We ran TASK on cubic ScPtCuSn (space group F-43m) and found that its near-Fermi-level density of states (DOS, window half-width ≈ 0.2 eV) is 0.293 states/eV per atom and its ⟨v_F⟩ is 5.769 10⁵ m/s.
When Sc2Ti6N (space group Fm-3m) (+3% uniaxial strain along [001]) is calculated with MS-B86bl, the near-Fermi-level density of states (DOS, window half-width ≈ 0.2 eV) is 1.292 states/eV per atom.
When VNiGe (space group P-6m2) is calculated with MS1, the near-Fermi-level density of states (DOS, window half-width ≈ 0.2 eV) is 0.997 states/eV per atom and the ⟨v_F⟩ is 1.941 10⁵ m/s.
When B11 TiAg (space group P4/nmm) (+1.6% uniaxial strain along [110], other dimensions held) is calculated with rev-vdW-DF2, the near-Fermi-level density of states (DOS, window half-width ≈ 0.2 eV) is 0.514 states/eV per atom.
We ran OFR2 on rhombohedral Fe3Si2 (space group R-3m) (-1.5% biaxial strain in the (0001) plane) and found that its near-Fermi-level density of states (DOS, window half-width ≈ 0.2 eV) is 0.536 states/eV per atom, its spin polarisation near the Fermi level is -69.85 %, its maximum local spin moment is 1.697 μB, its energy difference ΔE with respect to the unstrained lattice is 9.195 meV atom⁻¹ and its mean biaxial stress (tension positive) is -7.913 GPa.
We ran r²SCAN on Nb7Cu (space group I4/mmm) and found that its near-Fermi-level density of states (DOS, window half-width ≈ 0.2 eV) is 0.985 states/eV per atom.
When orthorhombic TiW2Al6 (space group C222) (at 6 GPa) is calculated with HSE06, the near-Fermi-level density of states (DOS, window half-width ≈ 0.2 eV) is 0.486 states/eV per atom.
We ran LDA on Au2SnSb (space group P4/mmm) (-1.6% uniaxial strain along [110]) and found that its near-Fermi-level density of states (DOS, window half-width ≈ 0.2 eV) is 0.440 states/eV per atom and its ⟨v_F⟩ is 11.53 10⁵ m/s.
When trigonal Fe5RhPt2 (space group P3m1) is calculated with r²SCAN, the near-Fermi-level density of states (DOS, window half-width ≈ 0.2 eV) is 0.974 states/eV per atom, the spin polarisation near the Fermi level is -63.35 % and the maximum local spin moment is 3.047 μB.
We ran r²SCAN on tetragonal Pb2VO4 (space group I4/mmm) and found that its near-Fermi-level density of states (DOS, window half-width ≈ 0.2 eV) is 0.228 states/eV per atom, its spin polarisation near the Fermi level is 99.75 % and its maximum local spin moment is 0.916 μB.
We ran PBEsol on MnCoZn4 (space group Immm) and found that its near-Fermi-level density of states (DOS, window half-width ≈ 0.2 eV) is 0.448 states/eV per atom, its spin polarisation near the Fermi level is -26.38 % and its maximum local spin moment is 3.310 μB.
When W2GaC (space group P63/mmc) is calculated with r²SCAN, the near-Fermi-level density of states (DOS, window half-width ≈ 0.2 eV) is 0.500 states/eV per atom.
When AuIn2 (space group Fm-3m) (+1.8% shear strain between [001] and [110]) is calculated with HISS (remark: doubtful: the k-mesh, or the interpolation on it, may be too coarse), the near-Fermi-level density of states (DOS, window half-width ≈ 0.2 eV) is 0.288 states/eV per atom and the ⟨v_F⟩ is 14.11 10⁵ m/s.
When Sb2AsS2 (space group C2/m) is calculated with LDA, the near-Fermi-level density of states (DOS, window half-width ≈ 0.2 eV) is 0.034 states/eV per atom.
We ran rVV10 on CdPtSn (space group F-43m) and found that its near-Fermi-level density of states (DOS, window half-width ≈ 0.2 eV) is 0.456 states/eV per atom, its ⟨v_F⟩ is 9.157 10⁵ m/s, its G_VRH is 19.18 GPa, its aggregate Young's modulus Y (VRH) is 53.40 GPa, its stiffness matrix element C11 is 107.6 GPa and its stiffness matrix element C12 is 69.66 GPa.
When cubic Sr2CoWO6 (strontium cobalt tungstate) (space group Fm-3m) is calculated with vdW-DF-cx, the near-Fermi-level density of states (DOS, window half-width ≈ 0.2 eV) is 0.441 states/eV per atom, the spin polarisation near the Fermi level is -98.06 % and the maximum local spin moment is 2.594 μB. In the lab, Sr2CoWO6 (P21/c) shows an ordered moment of 2.35 μB (powder, for Co, 4 K, neutron diffraction).